Calculated properties

DFT-LDA predicts that CH4N2O (Pnma) (at 6 GPa) has a computed smallest direct gap of 4.622 eV. Experimentally, unstrained Ta2O5 (Amm2) has a band gap of 4.0 eV (powder, diffuse reflectance). r2SCAN meta-GGA predicts that B-Ta2O5 (+2% biaxial strain in the (100) plane) has a computed smallest direct gap of 3.742 eV. DFT-LDA gives MgSnO2 (magnesium tin oxide) (#107) a computed smallest direct gap of 2.066 eV. HSE06@PBE predicts that an isolated sheet of CdBr2 (cadmium bromide) has a computed smallest direct gap of 4.401 eV. PBE0 gives Cu2GaAlO4 (copper gallium aluminum oxide) (#164) (+1.6% biaxial strain in the (0001) plane, other dimensions held) a computed smallest direct gap of 4.129 eV. HSE06 hybrid DFT predicts that ZrTiSnSe6 (zirconium titanium tin selenide) (#156) (remark: doubtful) has a computed smallest direct gap of 1.034 eV. rVV10 predicts that CBr4 (I-42m) has a computed smallest direct gap of 2.276 eV. Measurements on unstrained LiNbO3 (R3c) find a smallest direct gap of 3.9 eV (single crystal, 298 K, direct transition). DFT (PBEsol) predicts that ilmenite-type LiNbO3 (+5.4% shear strain between [1-100] and [0001]) has a computed smallest direct gap of 3.938 eV. r2SCAN+D3(BJ) predicts that Y4Bi2Se9 (yttrium bismuth selenide) (#2) has a computed smallest direct gap of 2.114 eV. r2SCAN0 predicts that Na2GaH5 (sodium gallium hydride) (#123) has a computed smallest direct gap of 2.646 eV. DFT-LDA gives C28H22O2S4 (P21/c) (at 2 GPa) a computed smallest direct gap of 1.216 eV. r2SCAN meta-GGA predicts that ZrSeS (#115) has a computed smallest direct gap of 0.382 eV.